LDA predicts that Ga(Si) in ScInSi₂O₇ in C2, #5 (on 1 of 6 sublattice sites) has a calculated maximum gap around the Fermi energy of 3.296 eV and a calculated HOMO-LUMO gap of 0.175 eV. WC predicts that Vac(Cl)⁰ (site 1 of 3) in Cs₆Cl₅Br in Cmmm, #65 (cell size N_atoms = 24) has a calculated maximum gap around the Fermi energy of 4.227 eV and a calculated HOMO-LUMO gap of 0.000 eV. r2SCAN gives Al₄As₃Sb in R3m, #160 a calculated maximum gap around the Fermi energy of 1.033 eV and a calculated HOMO-LUMO gap of 1.033 eV. HSE06 gives Vac(Sc)⁰ in Sc₃AlIn₂N₆ (scandium aluminum indium nitride) in P31m, #157 (cell size N_atoms = 36) (remark: doubtful) a calculated maximum gap around the Fermi energy of 0.659 eV. PBEsol predicts that cubic BZO in Pm-3m, #221 has a calculated maximum gap around the Fermi energy of 3.183 eV and a calculated HOMO-LUMO gap of 3.183 eV. Experimentally, it has a band gap of 4.93 eV (powder, diffuse reflectance). PBEsol predicts that O(N) (site 3 of 3) in Sc₄InN₅ (scandium indium nitride) in R-3m, #166 (dopant: O, 20%) has a calculated maximum gap around the Fermi energy of 0.762 eV and a calculated HOMO-LUMO gap of 0.000 eV. r2SCAN+D3(BJ) gives Ba₂ZrTiO₆ (barium zirconium titanium oxide) in Fm-3m, #225 a calculated maximum gap around the Fermi energy of 2.834 eV and a calculated HOMO-LUMO gap of 2.834 eV. When Ba2ZrTiO6 (alloy, Pm-3m) is measured, the band gap is 3.3 eV (diffuse reflectance). HSE06@PBE predicts that a neutral O vacancy (4-fold site) in monoclinic HfO2 in P21/c (24-atom cell) has a calculated maximum gap around the Fermi energy of 3.007 eV and a calculated HOMO-LUMO gap of 2.312 eV. When undoped HfO2 (monoclinic, P21/c) is measured, the band gap is 5.7 eV. PBEsol predicts that Vac(Sn)⁰ in SnSiO₄ in Cmmm, #65 (in-plane biaxial strain of +1.5%, (001)-oriented ({001} in the tetragonal setting), supercell size 24 atoms) (remark: doubtful: the moment doesn't fit the electron count, so bands are partly filled on this k-mesh) has a calculated maximum gap around the Fermi energy of 1.674 eV and a calculated HOMO-LUMO gap of 0.000 eV. optB88-vdW gives S(Te) in MoSeTe in R3m, #160 (on 1 of 16 sublattice sites) (remark: doubtful: the k-points may have missed a band edge, or a crossing of bands) a calculated maximum gap around the Fermi energy of 0.778 eV and a calculated HOMO-LUMO gap of 0.778 eV. PBE predicts that Vac(In)⁰ (site 3 of 3) in In₃AlO₆ (indium aluminum oxide) in R3, #146 (cell size N_atoms = 40) has a calculated maximum gap around the Fermi energy of 1.559 eV and a calculated HOMO-LUMO gap of 0.000 eV. mBJ predicts that Bᵢ⁰ in YPtBi (yttrium platinum bismuthide) in F-43m, #216 (cell size N_atoms = 24) has a calculated maximum gap around the Fermi energy of 0.224 eV and a calculated HOMO-LUMO gap of 0.000 eV.